Simulation summary

GW (G₀W₀@r2SCAN) predicts that Be2ZnSe2Te (space group I-4m2) has a calculated smallest valence-to-conduction band gap at the same k-point of 3.510 eV.
rVV10 gives C18H10Se2 (space group P21/c) a heat of formation of -0.02 eV/atom.
SCAN gives PtAl2 (space group I4/mmm) a volume per atom of 14.6 Å³ per atom. When PtAl2 (Fm-3m) is measured, the volume is 17.20 Å³/atom (diffraction).
r2SCAN meta-GGA gives W4CuAgGa2 (space group Pm) (-1.5% biaxial strain in the (001) plane) a lattice constant a of 4.310 Å, a lattice parameter b of 3.132 Å, a unit-cell parameter c of 9.033 Å, a mass density of 14.25 g/cc, an average nearest-neighbor distance of 2.638 Å and a smallest first-neighbour distance of gallium of 2.590 Å.